First-principles data

Calculations on orthorhombic MgK₂Te₂ (space group Ibam) with r²SCAN+rVV10 yield a net magnetic moment of 0.00 μB per atom.

Calculations on CuAlS2, doped with 10^18.8 cm⁻³ Na, grown at 700 °C with anion share 1 and copper share 0.5 with HSE (33% exact exchange) yield an acceptor level of 0.215 eV.

Calculations on Ga2Al2SeS5 (space group Pc) with HSE yield a theoretical least direct gap of 3.14 eV.

Calculations on the (101) surface of LaIr (space group P4/mmm) with r²SCAN+rVV10 yield a work function of 2.94 eV.

Calculations on orthorhombic Al₁₂Hf₄H (space group Cmmm) (no spin) with r²SCAN yield a volume of 16.0 Å³ per atom.

Calculations on monoclinic ZrRb₂O₃ (space group C2/m) with a hybrid's calculation of manganese's light (HSE06 ΔSCF on r²SCAN+U's structure, scaled to measurement) yield an energy of Mn⁴⁺'s ²E line of 1.99 eV.

With r²SCAN, we obtain for monoclinic InYK₂O₄ (space group P2/m) a binding energy of a hydrogen-like donor of 52.14 meV, an orbital radius of a hydrogen-like donor of 11.9 Å and a static permittivity that screens a point charge of 11.6.

Calculations on the (110) surface of BaAuBi (space group F-43m) with GGA-PBE yield a surface energy of 0.33 J/m².

With r²SCAN, we obtain for the (221) face of CsCl-type GaNi (no spin) a surface energy of 1.46 J/m².

With GGA-PBE, we obtain for the (013) face of orthorhombic ScSeS (space group Immm) (remark: perhaps lowered by a distortion) a surface energy of 0.35 J/m².

Calculations on tetragonal AuPS₄ (space group I4̄) with optB86b-vdW yield a formation energy of -0.04 eV per atom.

With r²SCAN+rVV10, we obtain for hexagonal Mo₂CuN₃ (space group P6̄m2) a volume of 10.6 Å³ per atom.

Calculations on rhombohedral Nb₂CuNaS₄ (space group R3̄m) with r²SCAN yield a net magnetic moment of 0.00 μB per atom.

Calculations on hexagonal Nb₃TiS₆ (space group P6₃22) with LDA yield a net magnetic moment of 0.10 μB per atom.

With PBEsol, we obtain for HfO2: polar orthorhombic HfO2 with 1 N, 1 Zr and 3 H added, and 1 Hf and 1 O removed, in charge state +2, structure cea280 an energy from the start of -0.30 eV.

With r²SCAN, we obtain for rhombohedral Ru₅Nb₂TiGe₂ (space group R3̄m) a formation energy of -0.48 eV per atom.